First-principles data

When unstrained PbO2 (P42/mnm) is measured, the volume is 13.88 Å³/atom (diffraction). Calculations on β-PbO2 in P42/mnm, no. 136 (biaxial ε∥ = +1%, (110) plane) with LDA yield a volume per atom of 13.5 Å³/atom. With PET-OMat-S (machine-learned potential), we obtain for Cu6 Ga1 Hf1 in P4/mmm, no. 123 a volume per atom of 13.6 Å³/atom.